Computed values

## monoclinic KO₃Cl(010) slab in P2₁/m, 8.4 Å film
GGA-PBEsol results
valence band maximum below the vacuum level: 6.64 eV

## BiSc2SbSe2Te4, sheet
GGA-PBEsol results
valence band maximum below the vacuum level: 5.41 eV

## LuNiP(110) slab in F4̄3m, 8.2 Å film
HSE results
remark: doubtful: the step to a band edge, which was taken from another method's bands, may not hold here
valence band maximum below the vacuum level: 3.09 eV

## GeSi₃(112̄0) slab in R3m, 5.8 Å film, hydrogen-capped
RPBE results
valence band maximum below the vacuum level: 4.75 eV

## wulfenite (PbMoO₄), (001) facet, 6.2 Å film
GGA-PBE results
valence band maximum below the vacuum level: 7.21 eV

## beta-GaS in P63/mmc, sheet, 2 layers
PBE+D3(BJ) results
valence band maximum below the vacuum level: 5.96 eV
expt.: GaS (P63/mmc): ionisation energy = 6.5 eV

## hexagonal GaN(101̄0) slab, 5.5 Å film
GGA-PBE results
valence band maximum below the vacuum level: 5.74 eV
expt.: GaN (P63mc): ionisation energy = 7.5 eV (p-type; sum of electron affinity and band gap)

## MoSe₂, phosphorus dopant on a selenium site in a sheet, 7.14% P
PBE0@PBE results
valence band maximum below the vacuum level: 5.81 eV

## 4H-SiC(101̄0) slab, 8.0 Å film, hydrogen-capped
PBE+D3(BJ) results
valence band maximum below the vacuum level: 4.90 eV

## monoclinic InGaO₃(001) slab, 17.9 Å film
DFT-LDA results
valence band maximum below the vacuum level: 6.87 eV

## NbOI₂ in C2, isolated sheet, 3 layers
optB86b-vdW results
valence band maximum below the vacuum level: 5.36 eV

## GaSe in C2/m, sheet, 2 layers
r²SCAN results
valence band maximum below the vacuum level: 5.34 eV
expt.: GaSe (P-6m2): ionisation energy = 5.4 eV (ultraviolet photoemission in ultrahigh vacuum)

## ScAlN2 in P4/mmm, (110) surface, 15.0 Å film
r²SCAN+D3(BJ)-ATM results
valence band maximum below the vacuum level: 3.74 eV

## In5P2AsSb2 in Cm, (010) surface, 8.7 Å film
r²SCAN results
valence band maximum below the vacuum level: 5.09 eV

## SnSi₃H, isolated sheet, with Cl for the outermost H
vdW-DF-cx results
valence band maximum below the vacuum level: 5.90 eV

## wurtzite GaAs in P63mc, (10-10) surface, 3.5 Å film
GGA-PBEsol results
valence band maximum below the vacuum level: 5.32 eV
expt.: GaAs (F-43m): ionisation energy = 5.5 eV (sum of gap and electron affinity)

## RbNaF₂(110) slab in P4/mmm, 5.3 Å film
GGA-PBEsol results
valence band maximum below the vacuum level: 5.51 eV

## MgCd₃Se₂Te₂(112̄0) slab in P3m1, 6.8 Å film
GGA-PBE results
valence band maximum below the vacuum level: 5.60 eV

## LiBiSeTe(100) slab in Pmn2₁, 6.7 Å film
GGA-PBEsol results
valence band maximum below the vacuum level: 4.89 eV

## monoclinic NaOH(010) slab in P2₁/m, 15.2 Å film
HSE06@PBE results
valence band maximum below the vacuum level: 5.43 eV

## BiSb3Se2Te4 in Pm, sheet, 2 layers
PBE+D3 results
remark: doubtful
valence band maximum below the vacuum level: 4.55 eV

## PbSn₄Se₅(100) slab in I4/mmm, 4.3 Å film
DFT-LDA results
valence band maximum below the vacuum level: 5.02 eV

## SnSi2CGe2 in Imm2, (100) surface, 3.6 Å film
optB88-vdW results
valence band maximum below the vacuum level: 4.86 eV

## InGaAsSb(112̄0) slab in P3m1, 4.4 Å film
GGA-PBE results
valence band maximum below the vacuum level: 5.21 eV

## CsTlClI(110) slab in P4mm, 6.8 Å film
DFT-LDA results
valence band maximum below the vacuum level: 5.12 eV

## Y₃Sc₂InN₆, (010) slab, about 7 Å thick ({110} on the underlying tetragonal axes), with La for the outermost Y
GGA-PBE results
valence band maximum below the vacuum level: 2.02 eV

## Sn₃SSe₅, isolated sheet
HSEsol results
remark: doubtful
valence band maximum below the vacuum level: 6.50 eV

## 3R-MoSSe in R3m, sheet, 1 layer
r²SCAN results
remark: doubtful
valence band maximum below the vacuum level: 6.22 eV

## ZrSSe in Cm, isolated sheet, 2 layers
DFT-LDA results
remark: doubtful
valence band maximum below the vacuum level: 6.29 eV

## Cs₂KRbS₆(010) slab in Cm, 15.3 Å film
DFT-LDA results
valence band maximum below the vacuum level: 4.65 eV

## ZrO₂, (010) slab, about 8 Å thick
revPBE results
valence band maximum below the vacuum level: 3.54 eV

## TaNbAsP(010) slab in Imm2, 3.4 Å film
vdW-DF-cx results
valence band maximum below the vacuum level: 4.97 eV